DFT results

When SiGe7 (R3) is calculated with GFN1-xTB (tight binding), the volume is 22.2 Å³/atom. When NbTa2W3 (P-3m1) is calculated with r²SCAN+SOC, the volume is 16.8 Å³/atom. We ran DFT-HSE06 on NaLiZnS2 (P3m1) and found that its volume is 18.4 Å³/atom. When MgCdZn (Imma) is calculated with DFT-PBEsol, the volume is 18.8 Å³/atom. We ran DFT-r2SCAN on GaTaO4 (F-43m) and found that its volume is 25.0 Å³/atom. We ran DFT-r2SCAN on LiHfPtTl (F-43m) and found that its volume is 17.2 Å³/atom. When Cd4PbS5 (I4/mmm) is calculated with MS1, the volume is 21.9 Å³/atom. We ran DFT (LDA) on AlInO2Cl2 (Pmm2) and found that its volume is 16.4 Å³/atom. When MgHgZn2Se4 (P-4m2) ((001) in-plane biaxial strain of -3%) is calculated with DFT-PBEsol, the volume is 24.2 Å³/atom. When MgWN2 (P63mc) is calculated with DFT-PBEsol, the volume is 10.8 Å³/atom. When Mg2RuZn (Imm2) is calculated with DFT-PBEsol, the volume is 15.5 Å³/atom. When 2H delafossite AuAlO2 is calculated with N12, the volume is 11.0 Å³/atom. We ran r²SCAN+rVV10 on WAu3 (P63/mmc) and found that its volume is 16.8 Å³/atom. When Fe (Fm-3m) is calculated with DFT-r2SCAN (remark: doubtful), the volume is 9.9 Å³/atom. Experiment gives Fe (Fm-3m) a volume of 11.58 Å³/atom (diffraction). When In2Sc3N5 (C2/m) is calculated with mBEEF, the volume is 12.0 Å³/atom. We ran DFT-r2SCAN on Al8P5Sb3 (Pm) and found that its volume is 23.5 Å³/atom.